[HSE06] NiNb2O6 (nickel niobate) (P-42_1m, No. 113): cell volume per atom = 11.3 Å^3/atom; vs measured: NiNb2O6 (Pbcn): volume = 11.16 Å³/atom (diffraction)
[PBEsol] La2Rh2PdGe3 (Amm2, No. 38): cell volume per atom = 19.7 Å^3/atom
[HSE06] Nb4W5 (I4/mmm, No. 139), [110] axis strained uniaxially by +1.2%: cell volume per atom = 16.6 Å^3/atom
[PBEsol] L12 Fe3Pt (Pm-3m), +1.5% uniaxial strain along [110]: cell volume per atom = 12.5 Å^3/atom; vs measured: unstrained Fe3Pt (Pm-3m): volume = 14.49 Å³/atom (diffraction)
[PBEsol] ZnNi5 (Cmmm, No. 65), [100] axis strained uniaxially by -3%: cell volume per atom = 10.6 Å^3/atom
[r²SCAN] Sr3Au6Zn3AlGa2 (F222, No. 22): cell volume per atom = 21.5 Å^3/atom
[PBEsol] Pb4SnS2Se3 (R-3m, No. 166), (0001) in-plane biaxial strain of -1%: cell volume per atom = 26.6 Å^3/atom
[AM05] W2CrMn (Fm-3m, No. 225): cell volume per atom = 13.2 Å^3/atom
[r²SCAN] ordered CuZn0.5Cd0.5GaS3 (P1, No. 1), (001) in-plane biaxial strain of +2.4%: cell volume per atom = 20.4 Å^3/atom
[HSE12] Y2AuZn3 (P4mm, No. 99): cell volume per atom = 20.5 Å^3/atom
[rVV10] Cl (chlorine) (Pbca, No. 61): cell volume per atom = 26.2 Å^3/atom; vs measured: Cl (Cmce): volume = 27.89 Å³/atom (55 K, diffraction)
[r²SCAN] LiAgHgSnS3Te (Cm, No. 8): cell volume per atom = 26.2 Å^3/atom
[r²SCAN] CdSnCl6 (P312, No. 149): cell volume per atom = 24.6 Å^3/atom
[r²SCAN] Pd4InSn2Sb (Pmm2, No. 25): cell volume per atom = 19.1 Å^3/atom
[SOGGA] Ta2SnTe4 (Imm2): cell volume per atom = 26.9 Å^3/atom
[r2SCAN+rVV10] CoNi3GeSi3 (R3, No. 146), (0001) in-plane biaxial strain of +1.5%: cell volume per atom = 11.4 Å^3/atom